Computed values

DFT-PBEsol predicts that intermetallic MgFePt2 in P4/mmm, tetragonal (+0.5% (001) biaxial strain) has a density of states within about 0.2 eV of the Fermi energy of 0.517 states/eV per atom, an average band velocity magnitude at E_F of 5.052 10⁵ m/s, a near-E_F spin polarization of -45.65 %, a largest local magnetic moment (spin contribution) of 2.993 μ_B, an E(ε) − E(0) of 0.521 meV per atom and an average in-plane stress (tensile positive) of 1.240 GPa.
DFT-r2SCAN gives Ta4Nb2C3 in P3m1 a cell volume per atom of 13.9 Å³ per atom.
DFT-r2SCAN gives ordered IrNiGe0.5Si0.5 in P4mm, tetragonal a theoretical density of 13.13 g/cm³, a mean NN distance of 2.350 Å, a unit-cell edge length a of 3.548 Å, a cell parameter along the c axis of 6.054 Å and a mean Ir-site bond distance (CN = 13) of 2.777 Å.
PET-MAD-S 1.6+D3(BJ) (machine-learned potential) gives 3R-MoSe2 (uniaxial [1-100] strain of +1%) (remark: without LO-TO splitting) an ω_max(Γ) of 353 1/cm. In experiments on MoSe2 (bilayer, P63/mmc), the highest zone-centre phonon is 354 cm⁻¹ (few layers, 2 layers, 4 K, near-resonant Raman).